Computed values

Hf3TeS5 (P31m, no. 157); r²SCAN+D3(BJ) (remark: doubtful); volume per atom 24 Å³/atom
ZrTiSe6 (P-1, no. 2); r²SCAN+D3(BJ); ΔHf -1.1 eV/atom
36H-SiC (P3m1, no. 156), +3% axial strain in the [0001] direction; EDIP (force field); volume per atom 11 Å³/atom; vs measured: unstrained SiC (P3m1): volume = 10.33 Å³/atom (diffraction)
Al2GaPAs2 (Imm2, no. 44), [100]–[001] shear strain: +6.75%; GFN1-xTB (tight binding); E_strained − E_unstrained 13.33 meV atom⁻¹; shear stress σs 2.868 GPa
PdSi (Pm-3m, no. 221); hybrid DFT (HSE06); theoretical bandgap energy 0.0 eV; vs measured: PdSi (B31, Pnma): band gap = 0 eV (a metal, no gap)
CaScAu2Ge2 (P-3m1, no. 164); hybrid DFT (HSE06); theoretical bandgap energy 0.0 eV
HfTa2Zn3 (P4/mmm, no. 123); SOGGA11; DOS within ~0.2 eV of EF 0.503 states/eV per atom
Ta3FeCo7Sn (R3m, no. 160); optB88-vdW+SOC; DOS within ~0.4 eV of EF 1.282 states/eV per atom; largest atomic spin magnetic moment 1.499 μB; magnitude of the largest atomic orbital magnetic moment 0.105 μB